Experiment gives bulk Ge1 La1 Pt1 (I41md) a band gap of 0 eV (a metal, no gap). When the Ge1 La1 Pt1(1 1 0) surface (I41md) (thickness t = 4.6 Å) is calculated with WC, the computed VBM–CBM gap is 0.0 eV.

When Mo1 Nb1 P3 Ta1 (Amm2) is calculated with rSCAN, the computed VBM–CBM gap is 0.0 eV.

Measurements on bulk CaSe (NaCl type, Fm-3m) find a band gap of 3.85 eV (single crystal, 2 K, indirect, X conduction band to Γ valence band). When the B1 calcium monoselenide(0 0 1) surface (thickness t = 11.8 Å) is calculated with DFT-LDA, the computed VBM–CBM gap is 2.1 eV.

We ran GGA-PBEsol on the diamond-cubic germanium(1 1 1) surface (16.4 Å film with H-terminated surfaces) and found that its computed VBM–CBM gap is 0.3 eV.